Computed values

compound, space group, system, experiment, functional, remark, result
Hf2N, No. 136, "biaxial ε∥ = +1.5%, (001) plane", -, DFT (PBEsol), -, out-of-plane strain normal to (001) -0.752 %
CdSn3O4, -, "sheet, -1% uniaxial strain in its plane, at right angles to a shortest lattice vector", -, DFT (PBEsol), -, strain energy per atom 0.935 meV per atom; uniaxial stress (tension positive) -0.648 N/m
Ta2VN3, No. 174, -, -, DFT (PBE), -, heat of formation -1.08 eV atom⁻¹
InAlN2, No. 156, -, -, DFT-LDA, doubtful, ε∞ (isotropic average) 6.069
ZnSiO3, Ibam, -1% uniaxial strain along [010], "unstrained ZnSiO3 (ilmenite, R-3): density 5.253 g/cm³ (X-ray density, powder X-ray diffraction)", DFT (PBEsol), -, length of lattice vector a 9.435 Å; lattice parameter b 10.81 Å; c lattice constant 5.507 Å; theoretical density 3.346 g/cm^3; mean NN distance 1.691 Å; minimum distance from O to its nearest neighbors 1.628 Å
ZrBr2, -, sheet, -, r2SCAN meta-GGA, -, E_vac − E_VBM 4.54 eV
WMoS4, No. 187, "biaxial ε∥ = +1.5%, (0001) plane", -, PBE+D3(BJ), -, lowest optical-branch frequency at the BZ center (negative for an imaginary mode) 31.49 cm^-1; ε∞ (isotropic average) 12.40; directionally averaged long-wavelength refractive index 3.522
Ga4Bi3P, No. 215, -, -, DFT (PBE), -, volume per atom 29.9 Å3/atom
tetragonal SrRuO3, No. 140, at p = 5 GPa, -, PET-OMat-S (machine-learned potential), -, ΔH relative to Cmcm -28.12 meV per atom
WMoSe4, P-6m2, +1% biaxial strain in the (0001) plane, "Mo0.5W0.5Se2 (monolayer, P63/mmc): optical gap 1.57 eV (monolayer, 300 K, photoluminescence)", GW (G0W0 from PBE), -, calculated band gap 1.16 eV
VTaO4, No. 109, "biaxial ε∥ = +1%, (001) plane", -, DFT (PBEsol), -, out-of-plane strain normal to (001) -0.806 %
Pt5S3Se7, Cm, -, -, PBE+D3(BJ), -, volume per atom 19.1 Å3/atom